LaSi2 in P6/mmm by PBEsol (remark: without LO-TO splitting) => highest-frequency Γ mode without LO–TO splitting 400 1/cm
bismuth telluride (Bi2Te3) in R-3m, #166 by GFN1-xTB (tight binding) => isotropic shear modulus μ (Hill approximation) 20.55 GPa, Hill-averaged Young's modulus 55.97 GPa, C11 96.34 GPa, C12 39.20 GPa, C13 63.46 GPa, C33 87.14 GPa; vs expt.: shear modulus 18 GPa (polycrystal, 300 K, resonant ultrasound), Young's modulus 32.4 GPa (single crystal, bulk, nanoindentation), C11 68.47 GPa (single crystal, 300 K, sound velocity), C12 21.8 GPa (280 K, ultrasound), C13 27.04 GPa (single crystal, 300 K), C33 52 GPa (Brillouin scattering near the c axis)
LiCd5O3F5 in R3m, +0.5% biaxial strain in the (0001) plane by PBE => calculated E_gap 0.92 eV
Sn2S3Se, sheet, +1% biaxial strain in its plane by LDA (remark: doubtful) => ionization potential (IP) 6.51 eV
Ni-Cu-Al compound NiCuAl2 in P4/mmm, #123, +3% uniaxial strain along [001] by PBE => average DOS within approximately ±0.2 eV of the Fermi level 0.236 states/eV per atom, mean Fermi speed 9.102 10⁵ m/s
ordered Si0.5Ge2.5P4 in Cc, #9 by r²SCAN => calculated E_gap 0.56 eV
CdMn2O4 in Fddd by revPBE => calculated E_gap 0.94 eV
HfSnO4 in F-43m by LDA => cell volume per atom 29.0 Å³/atom
C1 Ge2 Sn1 Ta2 in I-4m2, #119 by LDA (remark: doubtful) => average DOS within approximately ±0.2 eV of the Fermi level 0.608 states/eV per atom
magnesium zinc oxide (Mg5ZnO6) in P31m, #157, +1% biaxial strain in the (10-10) plane by r²SCAN => hole conductivity effective mass (directional harmonic mean) 1.402 m0, strain energy per atom 1.208 meV per atom, average in-plane stress (tensile positive) 1.812 GPa
strontium manganese phosphide (SrMnP2) in P4/nmm, #129 by PBE (remark: not the ground state; doubtful: it includes the strain energy of another functional's geometry) => formation enthalpy -0.67 eV atom⁻¹
magnesium cadmium zinc oxide (MgCd2ZnO4) in P3m1, #156 by PBE => effective mass of electrons 0.12 m0
C2 Hf1 Si1 in R3m, #160 by RPBE (remark: doubtful) => hole conductivity effective mass (directional harmonic mean) 1.178 m0
titanium vanadium boride (Ti3VB4) in Pm, #6 by PET-MAD-S 1.6 (machine-learned potential) => incompressibility 181 GPa
tetragonal HfO2 by PBE (remark: doubtful: it includes the strain energy of another functional's geometry) => ΔE relative to P21/c 54.62 meV per atom
LaYAl2O6 in P4/mmm by PBEsol => effective mass of electrons 0.49 m0